PBEsol gives Co₃Pd [#164] (under uniaxial strain of +3% in the [0001] direction, other dimensions fixed) a DOS within ~0.4 eV of E_F of 1.070 states/eV per atom, a spin polarization near the Fermi level of -61.42 %, a maximum local spin moment of 1.935 μ_B, a strain-induced change in total energy of 12.01 meV atom⁻¹ and a uniaxial stress (+ tensile, − compressive) of 10.62 GPa.
SCAN predicts that RuGe2 [Cmce] (+2% biaxial strain in the (001) plane) has a DOS within ~0.4 eV of E_F of 0.551 states/eV per atom.
PBEsol gives ordered Hf₀.₂₅Ti₀.₇₅Si₂ [#38] (-3% (100) biaxial strain) a DOS within ~0.4 eV of E_F of 0.264 states/eV per atom, a strain-induced change in total energy of 23.95 meV atom⁻¹ and a ⟨σ_∥⟩ (tension positive) of -8.727 GPa.
PBE+D3(BJ) predicts that AlB₂N₃ [#156] has a DOS within ~0.4 eV of E_F of 0.192 states/eV per atom.
r²SCAN predicts that Ba₂LaAu₃O₇ [#47] (in the unit cell of Ba₂LaCu₃O₇) has a DOS within ~0.4 eV of E_F of 0.097 states/eV per atom.
PBEsol predicts that CoNi₃Si₈ [#47] (ε_[001] = +1.2%, uniaxial) (remark: doubtful: the k-mesh, or the interpolation on it, may be too coarse) has a DOS within ~0.4 eV of E_F of 0.197 states/eV per atom.
r2SCAN+rVV10 predicts that Ca₂Mn₂N [#123] has a DOS within ~0.4 eV of E_F of 0.632 states/eV per atom.
r²SCAN predicts that In₆PAs₃Sb₂ [#156] (+1.2% (0001) biaxial strain) has a DOS within ~0.4 eV of E_F of 0.426 states/eV per atom, a strain-induced change in total energy of 2.184 meV atom⁻¹ and a ⟨σ_∥⟩ (tension positive) of 1.112 GPa.
PBE predicts that LaSb₂ [#64] (-1.2% (001) biaxial strain) (remark: doubtful) has a DOS within ~0.4 eV of E_F of 0.352 states/eV per atom.
r²SCAN gives ReFePt₂ [#47] (remark: not the ground state) a DOS within ~0.4 eV of E_F of 0.827 states/eV per atom and a maximum local spin moment of 3.145 μ_B.
LDA gives Si11C [Pm] (-0.5% biaxial strain in the (001) plane) a DOS within ~0.4 eV of E_F of 0.064 states/eV per atom.
PBE+D3(BJ) gives Ga4N3P [P3m1] (remark: doubtful) a DOS within ~0.4 eV of E_F of 0.371 states/eV per atom.
PBEsol gives MnFe₂PdB₂ [#35] ((100) biaxial strain, ε_∥ = +3%, ε_⊥ = 0) a DOS within ~0.4 eV of E_F of 0.783 states/eV per atom, a spin polarization near the Fermi level of -6.60 %, a maximum local spin moment of 2.261 μ_B and a ⟨σ_∥⟩ (tension positive) of 15.49 GPa.
r²SCAN predicts that LaRu₃GeSi [#188] has a DOS within ~0.4 eV of E_F of 0.747 states/eV per atom.
PBEsol predicts that PdCo₇Si₄ [#25] has a DOS within ~0.4 eV of E_F of 0.966 states/eV per atom, a spin polarization near the Fermi level of -10.85 % and a maximum local spin moment of 0.437 μ_B.
r2SCAN+D3(BJ) predicts that Re₄S₄SeTe₃ [#6] has a DOS within ~0.4 eV of E_F of 0.270 states/eV per atom.
r²SCAN predicts that Lu4CoSn8 [Pmm2] (+1% biaxial strain in the (001) plane, other dimensions held) has a DOS within ~0.4 eV of E_F of 0.474 states/eV per atom, a strain-induced change in total energy of 2.125 meV atom⁻¹ and a ⟨σ_∥⟩ (tension positive) of 1.696 GPa.
PBEsol gives Au₅Cu₃Sn₈ [#10] (ε_[001] = +2%, uniaxial) a DOS within ~0.4 eV of E_F of 0.354 states/eV per atom, a strain-induced change in total energy of 3.366 meV atom⁻¹ and a uniaxial stress (+ tensile, − compressive) of 2.537 GPa.
r²SCAN gives Mn₅Si₃ [#193] (ε_[11-20] = +1%, uniaxial) a DOS within ~0.4 eV of E_F of 0.949 states/eV per atom.
r²SCAN predicts that HfMn₆Sn₆ [#191] has a DOS within ~0.4 eV of E_F of 0.672 states/eV per atom, a spin polarization near the Fermi level of -38.45 % and a maximum local spin moment of 3.607 μ_B. Experiment gives it an ordered moment of 2.18 μB (powder, for Mn, 2 K, neutron diffraction).
AM05 gives La4BiSb [Cmmm] a DOS within ~0.4 eV of E_F of 1.169 states/eV per atom.
PBE predicts that MnRuCo₂Pt₂Ni₂ [#123] has a DOS within ~0.4 eV of E_F of 1.105 states/eV per atom, a spin polarization near the Fermi level of -7.51 % and a maximum local spin moment of 3.338 μ_B.
PBEsol gives Nd₂V₂O₇ [#227] (+3% (001) biaxial strain) (remark: doubtful) a DOS within ~0.4 eV of E_F of 1.344 states/eV per atom and a strain-induced change in total energy of 19.34 meV atom⁻¹.
rev-vdW-DF2 gives Ti5Pt3Si8 [Pm] a DOS within ~0.4 eV of E_F of 0.508 states/eV per atom.